DFT results

GeHfZn2 (No. 123) by r²SCAN => intrinsic resistivity at 300 K 12.9 μΩ cm
SbSeO (I4/mmm), on the lattice of SbSO by r²SCAN => density of states N(E) averaged over approximately EF ± 0.2 eV 0.098 states/eV per atom
HfZrCS (R3m) by GGA-PBEsol => elastic constant C33 350.2 GPa, elastic constant C44 154.6 GPa, VRH Poisson's ratio 0.211, longitudinal acoustic velocity (polycrystalline average) 6.398 km/s, transverse sound velocity vt of the polycrystalline aggregate 3.873 km/s, θD from the mean sound velocity 519.8 K
Cu4MgTi (No. 65), on the lattice of MgTiAu4 by HSE => lowest optical-branch frequency at the BZ center (negative for an imaginary mode) 37.71 1/cm
Bi2SnSr2 (No. 36) by GGA-PBEsol => mean atomic volume 35.1 Å³ per atom
Mo2S3Se3Ti (No. 146) by LDA => mean atomic volume 17.9 Å³ per atom
MgTi2Mo (P4/mmm) by LDA (VWN)+SOC => calculated band gap 0.00 eV
KAuO2 (Cmcm), -0.75% biaxial strain in the (001) plane by PBEsol+D3(BJ) => calculated band gap 1.45 eV
GePb3Se4 (No. 166) by PET-MAD-S 1.6 (machine-learned potential) => mean atomic volume 27.8 Å³ per atom
CuH2Zr2 (No. 139) by LDA (remark: doubtful: it includes the strain energy of another functional's geometry) => formation enthalpy -0.48 eV per atom
AlCaGaIn2 (No. 119) by GGA-PBEsol => ρλ product along [001] 55.17 10⁻¹⁶ Ω m²
AlAuLiSc (No. 216) by SCAN0 => calculated band gap 1.34 eV
AlAs2B3Sb2 (No. 8) by r²SCAN (remark: without LO-TO splitting) => top zone-centre optical mode 613 1/cm
Ag2MgSi2Sr (No. 164) by PET-OMat-S (machine-learned potential) (remark: without LO-TO splitting) => top zone-centre optical mode 249 1/cm
YFe2P2 (I4/mmm), on the lattice of YRu2P2 by HSE (remark: without LO-TO splitting) => top zone-centre optical mode 341 1/cm
Nb2PtTi (No. 40) by optB88-vdW => formation enthalpy -0.54 eV per atom
BaSrZn (No. 216) by PET-MAD-S 1.6 (machine-learned potential) => longitudinal acoustic velocity (polycrystalline average) 2.003 km/s, transverse sound velocity vt of the polycrystalline aggregate 0.948 km/s, θD from the mean sound velocity 91.42 K
ordered Cd0.25Hg0.25Zn0.5S (No. 8), +1.5% uniaxial strain along [010] by GGA-PBEsol => total energy per atom referenced to zero strain 0.975 meV per atom, uniaxial tensile stress (negative in compression) 0.948 GPa
Li2PRb (No. 166) by WC => bulk modulus 23 GPa
delafossite silver aluminate (No. 166) by GGA-PBEsol (remark: doubtful: it relaxed to a cell whose proportions differ from the given one's by over 8%) => mean atomic volume 11.0 Å³ per atom [observed: AgAlO2 (P63/mmc): volume = 11.09 Å³/atom (diffraction)]
CuRu3Ti4 (No. 47) by TPSS => density of states N(E) averaged over approximately EF ± 0.2 eV 0.630 states/eV per atom
ordered Hg0.25Zn0.75Se (No. 156) by r²SCAN => crystallographic density Dx 6.083 g/cc, mean nearest-neighbor separation 2.478 Å, unit-cell parameter a 4.075 Å, cell length c 13.53 Å, ⟨dNN⟩ (Se site, 4-fold coordination) 2.513 Å
tin telluride (SnTe) (No. 194) by LAK => calculated band gap 0.00 eV [observed: SnTe (rock salt, Fm-3m): band gap = 0.18 eV]
ZrCu4Sn (F-43m) by GGA-PBEsol => mean atomic volume 14.5 Å³ per atom